First-principles data

Measurements on Fe3S4 (Fd-3m) find an ordered moment of 3 μB (for Fe, 10 K, neutron powder diffraction) and a net moment of 0.534 μB/atom (at 5 K, from the saturation magnetisation, on a powder of microcrystals).
Q: What does r²SCAN give for spinel Fe3S4?
A: The largest atomic moment is 3.44 μB, the magnetisation is 0.38 T, the size of the spin polarisation at Fermi level is 95 % and the lead of parallel spins over the best other order is -349 meV per magnetic atom.

Q: What does r2SCAN+rVV10 give for Cd3In2S6 in P3m1?
A: The volume is 24.4 Å³ per atom.

Q: What does DD-RSH-CAM with spin-orbit coupling give for Pb2CdF6 in P-62m?
A: The theoretical excess of the least direct gap over the band gap by DD-RSH-CAM is 0.18 eV.

Q: What does r²SCAN give for Heusler AlFe2V?
A: The volume is 11.3 Å³ per atom.

Q: What does r2SCAN+U give for CuIn2O6Ti in P1?
A: The energy of formation is -2.04 eV per atom.

Task: estimate the HSE06 result for F6PdTi in R-3.
Answer: net moment 0.00 μB per atom

Q: What does PBEsol+DMFT at 600 K give for Br2Mn in P-3m1 (double counting: following, kelvin: 600)?
A: The magnetic ions' share of the states at the poorer edge of that gap is 0.0 %.

Task: estimate the r2SCAN+U result for CsNiO2 in C2/m.
Answer: density 4.23 g/cm³

Q: What does r²SCAN give for Cs2RbI3 in I4/mmm?
A: The energy of formation is -1.75 eV per atom.

Experiment gives Cl3MnRb (hexagonal, hexagonal BaTiO3 type, P63/mmc) a density of 3.1 g/cm³ (immersion).
Task: estimate the r²SCAN result for cubic Cl3MnRb.
Answer: density 3.22 g/cm³, energy above competing phases -10 meV/atom and cohesive energy 3.50 eV/atom

Task: estimate the HSEsol result for Se2TlY in R-3m.
Answer: theoretical band gap 1.61 eV

Task: estimate the r2SCAN+rVV10 result for NaNb3Se6 in P-62m.
Answer: largest atomic moment 0.36 μB, magnetisation 0.00 T, size of the spin polarisation at Fermi level 0.0 % and lead of parallel spins over the best other order -8 meV per magnetic atom

Task: estimate the PBE result for CrO4Sb in Cmmm.
Answer: density 5.91 g/cm³, energy above competing phases 12 meV/atom and cohesive energy 4.82 eV/atom

Task: estimate the r2SCAN+U result for Li2O3V in P-1.
Answer: net moment 0.00 μB per atom

Q: What does r2SCAN+rVV10 give for CuMnP in F-43m?
A: The density is 5.74 g/cm³, the energy above competing phases is 17 meV/atom and the cohesive energy is 4.09 eV/atom.

Q: What does r2SCAN+rVV10 give for MnSc2Se4 in Fd-3m?
A: The density is 4.51 g/cm³, the energy above competing phases is 4 meV/atom and the cohesive energy is 4.92 eV/atom.